Calculated properties

Within r²SCAN, Al2 Co1 Si1 (I4/mmm) is found to have a density of 4.32 g/cm³, an energy above competing phases of 87 meV/atom, a cohesive energy of 4.41 eV/atom and a states at Fermi level of 0.28 per eV per atom. Within r²SCAN, Ba2SrWO6 (Fm-3m) is found to have a net magnetic moment of 0.00 μB/atom. Within r²SCAN, SrSc3As3 (R3m) (remark: the magnetic order is undecided) is found to have a largest atomic moment of 0.07 μB, a magnetisation of 0.02 T, a size of the spin polarisation at Fermi level of 34 % and a lead of parallel spins over the best other order of 0.0 meV per magnetic atom. RuIrO5 (C2221) was studied in r2SCAN+U+rVV10, where its volume equals 10.5 Å³/atom. Within r²SCAN, Ba4 Fe2 O16 Si3 Zn3 (P2$_1$) is found to have a volume of 14.9 Å³/atom. Within r²SCAN, Al9 Fe6 Ge1 (P4mm) is found to have a largest atomic moment of 1.24 μB, a magnetisation of 0.00 T and a size of the spin polarisation at Fermi level of 1 %. Within r2SCAN+rVV10, F2 Ru3 S5 (Pca2$_1$) is found to have a formation energy of -1.00 eV/atom. Within a fit to the RPA's screening (on r2SCAN's bands), CuCd4O(OH)3Cl4 (P3m1) is found to have an inverse range of the screening of 1.33 Å⁻¹. MgRu2O5 (Cmcm) was studied in r²SCAN, where its density equals 5.36 g/cm³, its energy above competing phases equals 168 meV/atom and its cohesive energy equals 5.03 eV/atom. Cd4 Cu1 O5 (C2/c) was studied in r2SCAN+U, where its volume equals 12.5 Å³/atom. Within r2SCAN+rVV10, As3 Co1 Cu2 Ge1 (P2$_1$/c) is found to have a volume of 15.5 Å³/atom. Within r2SCAN+U, MgZn4VO6 (C2/m) (remark: the magnetic order is undecided) is found to have a net magnetic moment of 0.00 μB/atom. Within r²SCAN, Ag1 K4 S2 Te1 (C2) is found to have a formation energy of -1.02 eV/atom. Within r²SCAN, Al1 La1 O5 Zr1 (C2) is found to have a density of 6.09 g/cm³, an energy above competing phases of 69 meV/atom and a cohesive energy of 7.02 eV/atom. Within r2SCAN+U, Cr1 Cu1 Li1 Mg1 O4 (P2/m) is found to have a volume of 8.9 Å³/atom. Within r²SCAN, Al1 Ge4 (Cmmm) is found to have a volume of 22.0 Å³/atom. Within r²SCAN, FeAu (P4/mmm) is found to have a bulk modulus of 159 GPa. Cs9 O21 Os4 (P1) was studied in r²SCAN (remark: the magnetic order is undecided), where its largest atomic moment equals 0.91 μB and its magnetisation equals 0.01 T. La1 O4 Pt3 (Pm-3n) was studied in a learned potential, on a structure that the potential relaxed and DFT didn't, where its volume by a learned potential, on a structure that it relaxed and DFT didn't equals 12.89 Å³ per atom, its formation energy by a learned potential, on a structure that it relaxed and DFT didn't equals -1.330 eV per atom and its energy above rivals by a learned potential, on a structure that it relaxed and DFT didn't equals 230 meV per atom. Within r2SCAN+U, Er2Mn2O7 (Fd-3m) (remark: 4f moments left out) is found to have a net magnetic moment of 0.55 μB/atom. When Er2Mn2O7 (Fd-3m) is measured, the saturation moment per atom is 1.718 μB (polycrystal, 2 K, magnetisation to 7 T). B1 Cl1 F10 (P4/n) was studied in HSE06, where its calculated band gap equals 2.37 eV. Mo6 S8 Ti1 (R-3) (double counting: fixed, bands: pbesol, kelvin: 600) was studied in PBEsol+DMFT at 600 K with a fixed double counting, paramagnetic, where its paramagnet's gap by DMFT equals 0.0 eV, its mass enhancement by DMFT equals 1.67, its electronic heat capacity coefficient γ by DMFT, per formula unit equals 23.0 mJ/(mol K²), its paramagnet's largest lasting local moment along one axis by DMFT equals 0.86 μB and its largest instantaneous local moment along one axis by DMFT equals 1.71 μB. Within HSE06, with r2SCAN's spin-orbit correction, InGa3N4 (Pmc21) (light: 520, lifetime: 1, gap: HSE06, bands: semilocal) is found to have a calculated band gap in the cell of 2.25 eV. When In0.25Ga0.75N (alloy, wurtzite, P63mc) is measured, the band gap is 2.71 eV (film, spectroscopic ellipsometry). Within r²SCAN, the (100) surface of AlSbO4 (Cmmm) is found to have an ionization energy of 8.06 eV.